{"formula": "ordered Sn₀.₅Ge₂Si₀.₅N₄", "sg": "No. 12", "xc": "DFT (PBE)", "hole mass (harmonic mean over directions) [m_e]": 0.793}
{"formula": "Co (cobalt metal)", "sg": "No. 225", "xc": "DFT (PBE)", "lattice constant a [Å]": 3.514, "density [g/cm³]": 9.020, "mean distance to the nearest neighbour [Å]": 2.485, "experiment": "a = 3.54 Å, density 8.7 g/cm³ (α, fcc, high-temperature phase)"}